Computed values

| crystal | symmetry | functional | result | expt. |
|---|---|---|---|---|
| AgAl₂LaPt | P4/nmm | DFT-r2SCAN | Drude plasma frequency in the a direction 5.1 eV; Drude plasma energy ħω_p in the c direction 2.9 eV | - |
| Nd₂RhSi₃ | P6/mmm | DFT-r2SCAN | ωp 3.0 eV; root-mean-square Fermi velocity 0.38 ×10⁶ m/s; Allen–Dynes logarithmically averaged phonon energy 18 meV; Allen–Dynes root-mean-square phonon frequency ω2 24 meV; product λ⟨ω²⟩ of electron-phonon coupling strength and mean-square phonon energy 260 meV²; energy below which phonons contribute 50% of the EPC constant λ 17 meV | - |
| Au₄Cd₂Sr | I4/mmm | DFT-r2SCAN | ωp 5.4 eV; root-mean-square Fermi velocity 0.95 ×10⁶ m/s; density of states at the Fermi level for both spins 0.26 per eV per atom; electron-phonon interaction constant λel-ph 0.33; λtr 0.34; phonon energy at which the cumulative transport electron-phonon coupling reaches half its total 6.9 meV | - |
| Sr2NiCuSb2 | P-6m2 | DFT-r2SCAN | ωp 3.1 eV; root-mean-square Fermi velocity 0.47 ×10⁶ m/s; Allen–Dynes logarithmically averaged phonon energy 13 meV; Allen–Dynes root-mean-square phonon frequency ω2 16 meV; product λ⟨ω²⟩ of electron-phonon coupling strength and mean-square phonon energy 49 meV²; energy below which phonons contribute 50% of the EPC constant λ 13 meV | - |
| GaHfPd | P6̄2c | PBEsol with spin–orbit coupling | Drude plasma frequency in the a direction 0.96 eV; Drude plasma energy ħω_p in the c direction 2.8 eV | - |
| InNNi₃ | Pm3̄m | DFT-r2SCAN | ωp 3.0 eV; root-mean-square Fermi velocity 0.37 ×10⁶ m/s; Allen–Dynes logarithmically averaged phonon energy 18 meV; Allen–Dynes root-mean-square phonon frequency ω2 25 meV; product λ⟨ω²⟩ of electron-phonon coupling strength and mean-square phonon energy 150 meV²; energy below which phonons contribute 50% of the EPC constant λ 15 meV | - |
| ThCr2Si2-type As₂BaRu₂ | - | DFT-r2SCAN | ωp 3.0 eV; root-mean-square Fermi velocity 0.47 ×10⁶ m/s; Allen–Dynes logarithmically averaged phonon energy 14 meV; Allen–Dynes root-mean-square phonon frequency ω2 18 meV; product λ⟨ω²⟩ of electron-phonon coupling strength and mean-square phonon energy 72 meV²; energy below which phonons contribute 50% of the EPC constant λ 11 meV | - |
| Ir₅Mn₃ | Cmmm | DFT-PBEsol | plasma frequency of the majority-spin carriers 4.0 eV; majority-spin DOS at EF 0.47 per eV per atom; EPC constant λ (majority spin) 0.50; transport e-ph coupling strength of majority-spin electrons 0.53; spin-resolved plasma frequency (minority channel) 3.3 eV; minority-spin density of states at the Fermi level 0.20 per eV per atom | - |
| IrLi₂Si₃ | P6₃/mmc | DFT-r2SCAN | ωp 4.2 eV; root-mean-square Fermi velocity 0.63 ×10⁶ m/s; Allen–Dynes logarithmically averaged phonon energy 24 meV; Allen–Dynes root-mean-square phonon frequency ω2 30 meV; product λ⟨ω²⟩ of electron-phonon coupling strength and mean-square phonon energy 490 meV²; energy below which phonons contribute 50% of the EPC constant λ 26 meV | - |
| PSnSr | P4/nmm | PBEsol with spin–orbit coupling | ωp 4.1 eV; root-mean-square Fermi velocity 0.80 ×10⁶ m/s; density of states at the Fermi level for both spins 0.27 per eV per atom; electron-phonon interaction constant λel-ph 0.46; λtr 0.51; phonon energy at which the cumulative transport electron-phonon coupling reaches half its total 9.3 meV | electron–phonon coupling constant 0.55 (tetragonal CaGaN type, single crystal, by McMillan's formula, heat capacity with inverted McMillan formula) |
| beta1-NiZn | P4/mmm | DFT-r2SCAN | ωp 6.5 eV; root-mean-square Fermi velocity 0.83 ×10⁶ m/s; Allen–Dynes logarithmically averaged phonon energy 17 meV; Allen–Dynes root-mean-square phonon frequency ω2 20 meV; product λ⟨ω²⟩ of electron-phonon coupling strength and mean-square phonon energy 48 meV²; energy below which phonons contribute 50% of the EPC constant λ 18 meV | - |
| B₂MnW₂ | P4/mbm | DFT-PBEsol | Drude plasma frequency for carriers of each spin separately 2.9 eV; Fermi-level DOS for each spin direction 0.22 per eV per atom; electron–phonon coupling constant λ for each spin channel 0.39; spin-resolved λtr (either spin channel) 0.40 | - |
| Er₃Ga₈Ir₃ | Immm | DFT-r2SCAN | ωp 3.0 eV; root-mean-square Fermi velocity 0.37 ×10⁶ m/s; density of states at the Fermi level for both spins 0.44 per eV per atom; electron-phonon interaction constant λel-ph 0.49; λtr 0.50; phonon energy at which the cumulative transport electron-phonon coupling reaches half its total 12 meV | - |
| A15 Nb₃Sb | - | PBEsol with spin–orbit coupling | ωp 2.3 eV; root-mean-square Fermi velocity 0.34 ×10⁶ m/s; density of states at the Fermi level for both spins 0.30 per eV per atom; electron-phonon interaction constant λel-ph 0.30; λtr 0.30; phonon energy at which the cumulative transport electron-phonon coupling reaches half its total 21 meV | electron–phonon coupling constant 0.3 (A-15, average over Fermi surface, heat capacity) |
| Ca₂Pt₃Zn | R3̄m | DFT-r2SCAN | ωp 4.0 eV; root-mean-square Fermi velocity 0.61 ×10⁶ m/s; Allen–Dynes logarithmically averaged phonon energy 12 meV; Allen–Dynes root-mean-square phonon frequency ω2 14 meV; product λ⟨ω²⟩ of electron-phonon coupling strength and mean-square phonon energy 41 meV²; energy below which phonons contribute 50% of the EPC constant λ 12 meV | - |
| Cu₃Ga₄NiY₂ | P4̄m2 | DFT-r2SCAN | ωp 5.2 eV; root-mean-square Fermi velocity 0.59 ×10⁶ m/s; density of states at the Fermi level for both spins 0.49 per eV per atom; electron-phonon interaction constant λel-ph 0.48; λtr 0.50; phonon energy at which the cumulative transport electron-phonon coupling reaches half its total 13 meV | - |
| Y2GaP | Cmcm | DFT-r2SCAN | ωp 2.9 eV; root-mean-square Fermi velocity 0.43 ×10⁶ m/s; density of states at the Fermi level for both spins 0.43 per eV per atom; electron-phonon interaction constant λel-ph 0.28; λtr 0.31; phonon energy at which the cumulative transport electron-phonon coupling reaches half its total 17 meV | - |
| epsilon-Cu₃Sn | Pmmn | PBEsol with spin–orbit coupling | ωp 7.3 eV; root-mean-square Fermi velocity 1.05 ×10⁶ m/s; Allen–Dynes logarithmically averaged phonon energy 12 meV; Allen–Dynes root-mean-square phonon frequency ω2 15 meV; product λ⟨ω²⟩ of electron-phonon coupling strength and mean-square phonon energy 59 meV²; energy below which phonons contribute 50% of the EPC constant λ 13 meV | - |
| S₂SbSc₄ | Cmcm | PBEsol with spin–orbit coupling | ωp 2.1 eV; root-mean-square Fermi velocity 0.30 ×10⁶ m/s; density of states at the Fermi level for both spins 0.37 per eV per atom; electron-phonon interaction constant λel-ph 0.25; λtr 0.26; phonon energy at which the cumulative transport electron-phonon coupling reaches half its total 17 meV | - |
| Ta4WMo | P4/mmm | DFT-r2SCAN | ωp 6.7 eV; root-mean-square Fermi velocity 0.57 ×10⁶ m/s; Allen–Dynes logarithmically averaged phonon energy 12 meV; Allen–Dynes root-mean-square phonon frequency ω2 16 meV; product λ⟨ω²⟩ of electron-phonon coupling strength and mean-square phonon energy 180 meV²; energy below which phonons contribute 50% of the EPC constant λ 15 meV | - |
| holmium tritelluride | Cmcm | DFT-r2SCAN | ωp 5.9 eV; root-mean-square Fermi velocity 1.47 ×10⁶ m/s; Allen–Dynes logarithmically averaged phonon energy 9.3 meV; Allen–Dynes root-mean-square phonon frequency ω2 11 meV; product λ⟨ω²⟩ of electron-phonon coupling strength and mean-square phonon energy 69 meV²; energy below which phonons contribute 50% of the EPC constant λ 9.9 meV | - |
| Nb3Ir | Pm-3n | DFT-r2SCAN | ωp 4.2 eV; root-mean-square Fermi velocity 0.46 ×10⁶ m/s; Allen–Dynes logarithmically averaged phonon energy 18 meV; Allen–Dynes root-mean-square phonon frequency ω2 20 meV; product λ⟨ω²⟩ of electron-phonon coupling strength and mean-square phonon energy 200 meV²; energy below which phonons contribute 50% of the EPC constant λ 18 meV | - |
| Ba₃Ge₂N₂ | P2₁/m | DFT-r2SCAN | ωp 2.0 eV; root-mean-square Fermi velocity 0.45 ×10⁶ m/s; density of states at the Fermi level for both spins 0.19 per eV per atom; electron-phonon interaction constant λel-ph 0.23; λtr 0.23; phonon energy at which the cumulative transport electron-phonon coupling reaches half its total 14 meV | - |
| SrPdP | P63/mmc | DFT-r2SCAN | ωp 4.8 eV; root-mean-square Fermi velocity 0.66 ×10⁶ m/s; Allen–Dynes logarithmically averaged phonon energy 14 meV; Allen–Dynes root-mean-square phonon frequency ω2 18 meV; product λ⟨ω²⟩ of electron-phonon coupling strength and mean-square phonon energy 160 meV²; energy below which phonons contribute 50% of the EPC constant λ 13 meV | - |
| Ba₃Pd₂Zn₂ | Immm | DFT-r2SCAN | Drude plasma frequency in the a direction 3.4 eV; b-axis plasma energy 3.2 eV; Drude plasma energy ħω_p in the c direction 2.5 eV | - |
| Sc2RhCuGa4 | Amm2 | DFT-r2SCAN | Drude plasma frequency in the a direction 3.1 eV; b-axis plasma energy 4.8 eV; Drude plasma energy ħω_p in the c direction 3.5 eV | - |
| La₂NiPt₃Si₄ | P4̄m2 | PBEsol with spin–orbit coupling | ωp 3.9 eV; root-mean-square Fermi velocity 0.41 ×10⁶ m/s; Allen–Dynes logarithmically averaged phonon energy 12 meV; Allen–Dynes root-mean-square phonon frequency ω2 18 meV; product λ⟨ω²⟩ of electron-phonon coupling strength and mean-square phonon energy 240 meV²; energy below which phonons contribute 50% of the EPC constant λ 11 meV | - |
| Ca₃Pd | Pnma | DFT-r2SCAN | Drude plasma frequency in the a direction 2.8 eV; b-axis plasma energy 2.4 eV; Drude plasma energy ħω_p in the c direction 2.9 eV | - |
| ThNi2B2C | I4/mmm | DFT-r2SCAN | Drude plasma frequency in the a direction 5.5 eV; Drude plasma energy ħω_p in the c direction 4.8 eV | - |
| Sc2SiS | Cmcm | DFT-r2SCAN | ωp 3.0 eV; root-mean-square Fermi velocity 0.38 ×10⁶ m/s; Allen–Dynes logarithmically averaged phonon energy 24 meV; Allen–Dynes root-mean-square phonon frequency ω2 27 meV; product λ⟨ω²⟩ of electron-phonon coupling strength and mean-square phonon energy 220 meV²; energy below which phonons contribute 50% of the EPC constant λ 23 meV | - |
| ScPtIn | P-62m | PBEsol with spin–orbit coupling | ωp 3.3 eV; root-mean-square Fermi velocity 0.33 ×10⁶ m/s; Allen–Dynes logarithmically averaged phonon energy 10 meV; Allen–Dynes root-mean-square phonon frequency ω2 15 meV; product λ⟨ω²⟩ of electron-phonon coupling strength and mean-square phonon energy 130 meV²; energy below which phonons contribute 50% of the EPC constant λ 11 meV | - |
| In₂MgY₃ | Cmmm | DFT-r2SCAN | Drude plasma frequency in the a direction 3.3 eV; b-axis plasma energy 2.2 eV; Drude plasma energy ħω_p in the c direction 3.5 eV | - |